DFT results

| formula | symmetry | system | functional | remark | result | observed |
|---|---|---|---|---|---|---|
| orthorhombic AgCu₂TaTe₂S₂ | Cmm2 | - | r2SCAN meta-GGA | - | theoretical density 5.92 g/cc; decomposition energy (negative if stable) 33 meV/atom; cohesive energy of the solid 4.13 eV atom⁻¹ | - |
| orthorhombic Cs₂Pb₂O₃ | Pnma | (110) surface | r2SCAN meta-GGA | a learned potential puts a cut that couldn't be used 0.05 J/m² lower | ionisation potential from a semi-local functional 3.66 eV; depth of the conduction band minimum below the vacuum level in semilocal DFT 0.87 eV | - |
| rhombohedral Zr₅Ga₂C₃ | R3̄m | isolated Cu solute atom | r2SCAN meta-GGA | - | V(cell with one Cu solute) − V(pristine cell) -1.1 Å3 | - |
| BC7 | P63/mmc | (0001) surface | r²SCAN+D4 | - | vacuum work function 5.46 eV | - |
| Ir (iridium) | - | - | DFT (PBEsol) | - | bulk elastic modulus 388 GPa | bulk modulus = 355 GPa (fcc, 300 K) |
| rhombohedral Li₂Mg₂GeTe | R3̄m | - | r²SCAN+rVV10 | - | theoretical density 3.31 g/cc; decomposition energy (negative if stable) 58 meV/atom; cohesive energy of the solid 2.95 eV atom⁻¹ | - |
| rhombohedral ordered In₀.₈Al₀.₂As | R3m | - | r²SCAN+rVV10 | - | V/N 27.0 Å³/atom | - |
| monoclinic Hf₆Ge₇Se₇ | P2/c | - | r²SCAN+rVV10 | - | total magnetic moment per atom 0.00 μB/atom | - |
| alpha-LiAlO2 | R-3m | neutral O vacancy, O-rich | r2SCAN meta-GGA | - | defect formation enthalpy ΔHf 7.36 eV | - |
| hexagonal Ba₃MgAu₅ | P6₃/mcm | - | r2SCAN meta-GGA | - | elastic shear modulus 15 GPa; elastic modulus (E) 39 GPa | - |
| rhombohedral FeGaO₃ (gallium ferrite) | R3̄ | (0001) surface | r2SCAN meta-GGA | - | E_surf 1.28 J m-2 | - |
| tetragonal NaHf₂Ta₄Bi₂ | I4/mmm | (001) surface | PET-MAD, on structures that it relaxed and DFT didn't | on (001), next to Bi and Hf | activation energy for dissociative chemisorption of H₂(g) (ML potential energies and geometries) 1.89 eV; transition-state energy for H₂ dissociation (MLIP energies and geometries) 1.89 eV | - |
| ScZr11N16 | C2/m | - | r2SCAN meta-GGA | - | theoretical band gap Eg 0.00 eV | - |
| monoclinic Nb₃₅ReN₁₈ | Cm | (010) surface | r2SCAN meta-GGA | - | E_surf 2.78 J m-2 | - |
| triclinic Ni₂Mo₃O₁₁ | P1̄ | - | r²SCAN+U+rVV10 | - | theoretical density 4.96 g/cc | - |
| triclinic Hf₁₂O₂₃ | P1 | (101̄) surface | r2SCAN meta-GGA | may be polar | E_surf 1.48 J m-2 | - |
| PtIr6Sb6Te4S6 | P1 | - | r²SCAN+rVV10 | - | total magnetic moment per atom 0.00 μB/atom | - |
| trigonal Ta₃S₄ | P3m1 | - | r²SCAN+rVV10 | - | theoretical density 9.02 g/cc; decomposition energy (negative if stable) 130 meV/atom; cohesive energy of the solid 6.39 eV atom⁻¹; D(EF) 0.38 per eV per atom | - |
| trigonal BaZnO₂ (barium zincate) | P3₁21 | - | r2SCAN meta-GGA | - | V/N 16.8 Å³/atom | volume = 17.00 Å³/atom (diffraction) |
| Cu3CdPd12S7 | R3m | - | r2SCAN meta-GGA | - | V/N 15.7 Å³/atom | - |
| Fe4GaTe | P-62m | - | r2SCAN meta-GGA | - | max. atomic moment 2.74 μ_B; saturation magnetic polarisation Js 1.20 T; abs((N_↑ − N_↓)/(N_↑ + N_↓)) at EF 38 %; energy of the lowest non-ferromagnetic order relative to the ferromagnetic state 14 meV per magnetic atom | - |
| LiSrMgGaSe4 | I-4 | As on Se's site | r²SCAN, against HSE06's band edges | - | donor energy level below the bottom of the conduction band 2.58 eV; acceptor ionization energy ΔEA from the valence band edge 1.37 eV; energy separation between the deepest defect level and the nearest band edge 1.37 eV; photon energy at the acceptor emission maximum 1.48 eV; classical energy barrier to non-radiative capture at the defect 0.96 eV | - |
| tetragonal Ba₃In₂O₅Cl₂ | I4/mmm | - | HSE06 hybrid DFT | - | theoretical band gap Eg 2.92 eV | - |
| rhombohedral Y₄HfN₅ | R3̄m | - | r2SCAN meta-GGA | - | total magnetic moment per atom 0.00 μB/atom | - |